C, sheet, +1% uniaxial strain in its plane, at right angles to a shortest lattice vector by GFN1-xTB (tight binding) (remark: without LO-TO splitting) => highest zone-center phonon frequency 1494 cm⁻¹
monoclinic Co₃GeIrSi (Pm, No. 6) by SevenNet-0 (machine-learned potential) (remark: without LO-TO splitting) => highest zone-center phonon frequency 389 cm⁻¹
hexagonal C₂NbSi (P6₃mc, No. 186) by PET-MAD-S 1.6 (machine-learned potential) (remark: without LO-TO splitting) => highest zone-center phonon frequency 773 cm⁻¹
B1 CNb by AM05 (remark: without LO-TO splitting) => highest zone-center phonon frequency 546 cm⁻¹ [observed: zone-centre TO phonon = 17 THz (zone-centre optical mode, TO and LO not distinguished)]
trigonal Te (P3121), -1.2% uniaxial strain along [1-100] by LDA (remark: without LO-TO splitting) => highest zone-center phonon frequency 124 cm⁻¹ [observed: unstrained Te (P3121): highest zone-centre phonon = 141.2 cm⁻¹ (powder, Raman)]
L10 VIr (P4/mmm) by PET-OMat-S (machine-learned potential) (remark: without LO-TO splitting) => highest zone-center phonon frequency 227 cm⁻¹
BaZn2PAs (P4mm) by PET-MAD-S 1.6 (machine-learned potential) (remark: without LO-TO splitting) => highest zone-center phonon frequency 300 cm⁻¹
monoclinic S₂Se₅Sn₇ (C2/m, No. 12) by PET-MAD-S 1.6 (machine-learned potential) (remark: without LO-TO splitting) => highest zone-center phonon frequency 183 cm⁻¹